Compound, Symmetry, Case, Functional, Remark, Result, measured
Ni₃PtCo₂Fe₂, "Pmm2, orthorhombic", -, EAM (force field), -, lowest zone-center optical phonon frequency (negative if imaginary) 110.8 1/cm, -
ZnSnN2, P3m1, -, PET-OMat-S (machine-learned potential), without LO-TO splitting, ω_max(Γ) 594 1/cm, -
B2NSb, P-6m2, -, rev-vdW-DF2, -, formation energy from the elements 1.6 eV/atom, -
Co₃Fe₃Si₂, "R3m, rhombohedral", biaxially strained by -0.5% in the (0001) plane, LDA, -, theoretical bandgap energy 0.0 eV, -
W2MoReS8, P-6m2, +1.5% shear strain between [1-100] and [0001], PBE+D3(BJ), -, nearest-neighbor distance averaged over all atoms 2.401 Å; shortest bond length from S to its first coordination sphere 2.390 Å; longest S bond length in the first coordination shell 2.410 Å, -
Hg₂BaSi₂S₇, "Pc, monoclinic", -, PBEsol, -, crystallographic density Dx 4.196 g cm⁻³; nearest-neighbor distance averaged over all atoms 2.277 Å; cell length a 6.670 Å; lattice parameter b 7.480 Å; lattice parameter c 14.11 Å; angle β between the conventional lattice vectors a and c 112.9 °, -
Ga₂ScYN₄, "Cm, monoclinic", -, SevenNet-0 (machine-learned potential), -, atomic volume 12 Å³ per atom, -
WO2, P63/mmc, -, r2SCAN+D3(BJ)-ATM, -, atomic volume 11 Å³ per atom, WO2 (P21/c): volume 11.09 Å³/atom (diffraction)
zinc-blende ZnSe, "F4̄3m, cubic", constrained to the MnSe lattice, HSE06, -, theoretical bandgap energy 2.1 eV, unstrained ZnSe (F-43m): band gap 2.71 eV (298 K)
PbZrBa₂O₆, "Fm3̄m, cubic", biaxially strained by +0.75% in the (111) plane, r2SCAN, -, average electron effective mass 0.37 m0, -
TiBa₃O₅, "I4/mcm, tetragonal", -, PBE, -, cell length a 7.424 Å; lattice parameter c 11.98 Å; crystallographic density Dx 5.430 g cm⁻³; nearest-neighbor distance averaged over all atoms 2.245 Å; shortest bond length from Ba to its first coordination sphere 2.675 Å; longest Ba bond length in the first coordination shell 3.083 Å, -
antiperovskite Ca3SnO, Pm-3m, "+2.25% uniaxial strain along [001], other dimensions held", LDA, -, E_strained − E_unstrained 3.983 meV/atom; uniaxial stress (tension positive) 2.583 GPa, -
ferroelectric LiTaO3, R3c, -, PBEsol, -, formation energy from the elements -2.8 eV/atom, "formation enthalpy -1416 kJ/mol (rhombohedral, powder, 298 K, oxide melt solution calorimetry with thermochemical cycle)"
CrO, P42/mmc, -1.6% biaxial strain in the (001) plane, PBEsol, -, largest atomic spin magnetic moment 2.969 μB; E_strained − E_unstrained 2.094 meV/atom; mean biaxial stress (tension positive) -1.709 GPa, -
ZnCdTe₂, "R3m, rhombohedral", -, bond-order (force field), -, polycrystalline shear modulus in the Voigt-Reuss-Hill approximation 18.94 GPa; Hill-averaged Young's modulus 49.86 GPa; total-energy difference E − E_P3m1 -0.49 meV/atom; Voigt-Reuss-Hill Poisson ratio ν_VRH 0.316; polycrystalline longitudinal sound velocity 3.468 km/s; transverse elastic wave velocity in the polycrystal 1.797 km/s, -
HfSiO₄, "F4̄3m, cubic", -, PBEsol, -, average electron effective mass 0.65 m0, -
Al₂Sc₃N₅, "C2/m, monoclinic", biaxially strained by -3% in the (100) plane, PET-MAD-S 1.6 (machine-learned potential), -, atomic volume 10 Å³ per atom, -
Sn₂CSiO₈, "C2, monoclinic", -, PBE, -, shortest bond length from Sn to its first coordination sphere 1.962 Å; longest Sn bond length in the first coordination shell 2.016 Å, -
HfLaNO₂, "I2₁2₁2₁, orthorhombic", -, PBEsol, -, formation energy from the elements -3.0 eV/atom, -
GeBi2Se2Te2, I-4m2, -, PET-OMat-S (machine-learned potential), -, atomic volume 32 Å³ per atom, -
Rh₄NiCuS₈, "F4̄3m, cubic", -, revPBE, -, theoretical bandgap energy 0.0 eV, -
MgAuGa, P-62m, +2% biaxial strain in the (11-20) plane, LDA, -, D(E) averaged from about 0.2 eV below to about 0.2 eV above EF 0.322 states/eV per atom, -
NbScC₂, "R3̄m, rhombohedral", biaxially strained by -0.5% in the (0001) plane, PBE, -, atomic volume 12 Å³ per atom, -
R8 Si, -, biaxially strained by +2% in the (0001) plane, spline MEAM (force field), doubtful: this method may have relaxed the cell to another structure than the given one, lowest zone-center optical phonon frequency (negative if imaginary) 169.0 1/cm, -